In experiments on PtAl (P213), the density is 12.8 g/cm³ (X-ray). We ran DFT-PBE on PtAl (P4/mmm) and found that its volumetric mass density is 12.49 g/cm³, its mean nearest-neighbour (NN) spacing is 2.686 Å, its cell length a is 3.224 Å, its lattice parameter c is 2.840 Å and its average of the 10 shortest interatomic distances from the Al site is 2.717 Å.
When Ca2 Ge1 La1 P1 (P4mm, #99) is calculated with LAK, the E_form is -0.56 eV/atom.
In experiments on unstrained CdS (F-43m), the volume is 24.81 Å³/atom (diffraction). We ran DFT-PBE on cadmium(II) sulfide (CdS) (P63/mmc, #194) (+1% biaxial strain in the (11-20) plane) and found that its V/N is 21.3 Å³/atom.
We ran PET-OMat-S (machine-learned potential) on cubic trilithium bismuthide and found that its V/N is 19.0 Å³/atom.
Experimentally, unstrained BaF2 (Fm-3m) has a volume of 19.86 Å³/atom (diffraction). When cubic BaF2 (Fm-3m) (+0.8% uniaxial strain along [111]) is calculated with DFT-PBE (remark: doubtful), the V/N is 20.3 Å³/atom.
When Cl2 P2 Sb1 Ta1 (P-6m2, #187) is calculated with PBE+D3(BJ), the volumetric mass density is 5.251 g/cm³, the mean nearest-neighbour (NN) spacing is 2.673 Å, the cell length a is 3.681 Å, the lattice parameter c is 11.74 Å and the average of the 3 shortest interatomic distances from the P site is 2.443 Å.
We ran DFT-PBEsol on InCuO (Cmme) (at 2.5 GPa) (remark: doubtful) and found that its average DOS within approximately ±0.2 eV of the Fermi level is 0.114 states/eV per atom.
When Pd3Cu3Si2 (Pmmm) is calculated with SevenNet-l3i5 (machine-learned potential) (remark: without LO-TO splitting), the highest Γ-point phonon frequency is 227 cm-1.
When unstrained Al (Fm-3m) is measured, the volume is 16.60 Å³/atom (diffraction). We ran DFT-PBE on hcp Al (P63/mmc) (-2.4% biaxial strain in the (0001) plane) and found that its V/N is 16.2 Å³/atom.
When ordered SnS1.75Se0.25 (R3m, #160) (-0.8% biaxial strain in the (10-10) plane) is calculated with DFT (LDA), the computed minimum direct energy gap is 0.656 eV.
We ran DFT-PBEsol on anti-CdI2-type ditantalum carbide (-1% biaxial strain in the (0001) plane) and found that its lowest zone-center optical phonon frequency (negative if imaginary) is 130.7 cm-1.
We ran PET-OMat-S (machine-learned potential) on Li2 O6 Sb1 Ta1 (P4/m, #83) and found that its C44 is 70.42 GPa.
When Ge1 Si2 W5 (Ima2, #46) (+2.4% biaxial strain in the (100) plane, other dimensions held) is calculated with DFT-PBEsol (remark: doubtful: the average over energy may be far from the value at the Fermi level itself, and can even change the other way), the average DOS within approximately ±0.4 eV of the Fermi level is 0.590 states/eV per atom.
When InGa3P4 (P-4m2) is calculated with WC, the computed minimum direct energy gap is 1.221 eV.
When Ga4 S2 Se1 Te1 (Ama2, #40) is calculated with DFT-r2SCAN, the E_form is -0.43 eV/atom.
We ran DFT-r2SCAN on Cd1 Pb1 Te2 (P3m1, #156) and found that its V/N is 40.9 Å³/atom.